Calculated properties

Formula; Space group; Method; Result; measured
orthorhombic Ag₂SO₄; Fddd, No. 70; AM05; "lattice constant a 4.842 Å; lattice constant b 11.950 Å; lattice constant c 14.412 Å"; a = 5.796, b = 10.224, c = 12.667 Å (diffraction, on the paper's own axes)
ZnS2; Pa-3; r²SCANh; lattice constant a 5.947 Å; a = 5.954 Å (pyrite, synthesized under high pressure)
tetragonal LaC2; I4/mmm; r²SCAN+D4; "lattice constant a 3.939 Å; lattice constant c 6.564 Å"; a = 3.92, c = 6.55 Å (C11, CaC2 type)
cubic Laves phase NdIr₂; -; r²SCAN-L; lattice constant a 7.692 Å; a = 7.605 Å (C15 Cu2Mg type)
monoclinic GaTe; C2/m; rVV10; "lattice constant a 17.498 Å; lattice constant b 4.197 Å; lattice constant c 10.590 Å; cell angle β 102.98 degrees"; a = 17.404, b = 4.077, c = 10.456 Å (on the paper's own axes)
spinel CdFe2O4; Fd-3m; DFT (PBEsol); lattice constant a 8.354 Å; a = 8.69 Å (cF56)
TaCl₃; C2/m, No. 12; DFT-LDA; "lattice constant a 5.986 Å; lattice constant b 9.597 Å; lattice constant c 6.208 Å; cell angle β 105.96 degrees"; -
pyrite-type MnTe₂; -; r²SCANh; lattice constant a 6.987 Å; a = 6.952 Å (pyrite type)
LaAu; Pnma, No. 62; DFT (PBE); "lattice constant a 7.640 Å; lattice constant b 4.907 Å; lattice constant c 5.957 Å"; a = 7.605 Å (single crystal, 295 K, single-crystal X-ray diffraction, on the paper's own axes)
mullite-type PbAlO(BO₃); -; r²SCAN+rVV10; "lattice constant a 6.913 Å; lattice constant b 5.727 Å; lattice constant c 8.059 Å"; a = 6.921, b = 5.713, c = 8.021 Å (diffraction, on the paper's own axes)
Ba2ZrS4; I4/mmm; HSE06 hybrid DFT; "lattice constant a 4.973 Å; lattice constant c 15.743 Å"; a = 4.854, c = 15.911 Å (single crystal, 100 K, single-crystal X-ray diffraction)
Zn₂P₂S₆; C2/m, No. 12; HSE06 hybrid DFT; "lattice constant a 5.981 Å; lattice constant b 10.361 Å; lattice constant c 7.563 Å; cell angle β 105.43 degrees"; a = 5.97 Å (on the paper's own axes)